DFT results

- Al2NP (P3m1), v(Al)^× defect (4-fold site), 36-atom simulation cell: LDA (remark: doubtful: the moment doesn't fit the electron count, so bands are partly filled on this k-mesh) net spin moment of the cell 0.847 μB, largest spin moment on one atom 0.079 μB
- SiGeN2O (Cc): SevenNet-0 (machine-learned potential) formation energy -1.1 eV/atom
- fcc Ni (001) surface, 15.8 Å thin film: WC calculated band gap 0.0 eV; vs expt.: bulk Ni (Fm-3m): band gap 0 eV (a metal, no gap)
- ordered Si0.5Ge0.5 (C2/m): GFN1-xTB (tight binding) volume 23 Å³/atom
- ordered Hg0.8Zn0.2Te (100) surface (I-4m2), 7.0 Å thin film: PBE calculated smallest direct gap 0.777 eV
- ScVSi4, (110) film, about 8 Å thick (on the ordered crystal's own axes), with La for the outermost Sc: PBEsol (remark: doubtful: the cells may differ in a second way, such as a distortion that only some of them made, so their differences needn't come from the stated change) mean distance to the nearest neighbour 2.473 Å, height between the outermost atoms 7.541 Å, distance from a replaced site to the nearest atom of the rest of the film 2.928 Å
- BiSbSe3 (R3m), two-dimensional structure, 1 monolayer: rev-vdW-DF2 (remark: doubtful) ionization energy 5.8 eV
- TaNbC2 (P-6m2), (11-20) surface, 3.7 Å film: PBE (remark: doubtful: it includes the strain energy of another functional's geometry) surface energy 2.2 J/m2
- Na2HgO2, (110) surface slab, ≈7 Å thick, Hg → Pb substitution at the outermost Hg sites: PBE+D3(BJ) electron affinity 2.9 eV
- GaAsP2 (Cm): PBE+D3(BJ) hole mass (harmonic mean over directions) 0.268 m_e
- PtNi3Al4 (C2/m), Pb(Pt) defect, 1 in every 4 substituted: PBE density of states within about 0.4 eV of the Fermi level 0.355 states/eV per atom
- Mn3Ir (P63/mmc), neutral Ir-on-Mn antisite, 24-atom cell: LDA (remark: doubtful: the run may have ended in a false, metastable or unconverged electronic or spin state) density of states within about 0.4 eV of the Fermi level 0.911 states/eV per atom, net spin moment of the cell 0.000 μB, largest spin moment on one atom 0.000 μB